Q: What does r²SCAN give for ZrNiCu (Cmcm, no. 63)?
A: The calculated bandgap is 0.00 eV.

Task: estimate the HSE06 result for CaAg$_2$InCl$_8$ (P2/m, no. 10).
Answer: calculated bandgap 0.69 eV

Task: estimate the HSE06 result for potassium hexafluorogallate (R$\bar{3}$, no. 148).
Answer: calculated bandgap 8.45 eV

Q: What does r²SCAN give for Cu$_3$Pd$_3$Se$_8$ (R$\bar{3}$m, no. 166)?
A: The calculated bandgap is 0.00 eV.

As measured, Cs2AgFeCl6 (Fm-3m) has a band gap of 1.6 eV (cubic double perovskite, UV-Vis diffuse reflectance).
Q: What does r2SCAN+U+rVV10 give for cesium silver iron chloride (Fm$\bar{3}$m, no. 225)?
A: The calculated bandgap is 1.18 eV.

Task: estimate the HSE06 result for CsUPo$_2$ (P6$_3$/mmc, no. 194).
Answer: calculated bandgap 1.24 eV

Q: What does HSE06 give for Cs$_2$TlYBr$_6$ (P2$_1$/c, no. 14)?
A: The calculated bandgap is 4.56 eV.

Task: estimate the r2SCAN+rVV10 result for Na3Bi2ScSe6 (C2/m).
Answer: calculated bandgap 1.94 eV

Q: What does HSE06 give for LiPb$_2$InBr$_6$ (R3, no. 146)?
A: The calculated bandgap is 2.92 eV.

Q: What does r²SCAN give for Zr$_5$Co$_4$Zn (P4/mmm, no. 123)?
A: The calculated bandgap is 0.00 eV.

Task: estimate the HSE06 result for Ba$_2$Sb$_2$O$_7$ (Imma, no. 74).
Answer: calculated bandgap 2.86 eV

Task: estimate the HSE06 result for MgFe$_2$Br$_8$ (C2/m, no. 12).
Answer: calculated bandgap 2.82 eV

Q: What does HSE06 give for BaCa3Ge2 (Pmc21)?
A: The calculated bandgap is 0.71 eV.

Q: What does HSE06 give for C$_{20}$H$_{18}$OS (P2$_1$, no. 4)?
A: The calculated bandgap is 3.51 eV.

When SrGeO3 (C2/c) is measured, the band gap is 5.2 eV (optical transmission).
Task: estimate the GW (G0W0 from r2SCAN) result for pseudowollastonite-type strontium germanate (C2/c, no. 15).
Answer: calculated bandgap 6.43 eV

Q: What does HSE06 give for barium zinc tantalate (P$\bar{3}$m1, no. 164)?
A: The calculated bandgap is 4.99 eV.

Q: What does HSE06 give for Mg$_2$CdS$_3$ (Fdd2, no. 43)?
A: The calculated bandgap is 3.57 eV.

Q: What does HSE06 give for Ca$_2$LaMoO$_6$ (P$\bar{1}$, no. 2)?
A: The calculated bandgap is 1.72 eV.

Task: estimate the r2SCAN+rVV10 result for Fr$_3$ZnBr$_5$ (I4/mcm, no. 140).
Answer: calculated bandgap 4.09 eV

Task: estimate the HSE06 result for Ba$_3$Cu$_2$HgO$_6$ (P4/mmm, no. 123).
Answer: calculated bandgap 1.76 eV

Q: What does HSE06 give for CaC2O2N2 (R3c)?
A: The calculated bandgap is 5.23 eV.

Task: estimate the HSE06 result for Rb2NaAgSe2 (Ibam).
Answer: calculated bandgap 2.14 eV

Task: estimate the HSE06 result for RbSrZnF$_6$ (Imma, no. 74).
Answer: calculated bandgap 1.91 eV

Q: What does HSE06 give for C$_{13}$H$_{13}$FN$_2$OS (P$\bar{1}$, no. 2)?
A: The calculated bandgap is 3.53 eV.

Q: What does r²SCAN give for Sc2Ni12Ge7 (P-6)?
A: The calculated bandgap is 0.00 eV.

Q: What does HSE06 give for hafnium dichloride (P2$_1$/m, no. 11)?
A: The calculated bandgap is 1.32 eV.

Task: estimate the HSE06 result for Li$_4$Mn$_3$FeO$_8$ (R$\bar{3}$m, no. 166).
Answer: calculated bandgap 1.99 eV

Task: estimate the HSE06 result for K$_2$Mn(PO$_4$)$_2$ (P$\bar{3}$, no. 147).
Answer: calculated bandgap 3.60 eV

Task: estimate the HSE06 result for Na$_3$Sr$_3$TcO$_8$ (R$\bar{3}$m, no. 166).
Answer: calculated bandgap 1.78 eV

Q: What does HSE06 give for CsDy2Cu3S5 (Cmcm) (remark: 4f levels left out)?
A: The calculated bandgap is 2.43 eV.

Task: estimate the HSE06 result for BaMnS$_2$ (P4/nmm, no. 129).
Answer: calculated bandgap 2.06 eV

Q: What does HSE06 give for yttrium fluoroselenide (P$\bar{6}$m2, no. 187)?
A: The calculated bandgap is 2.31 eV.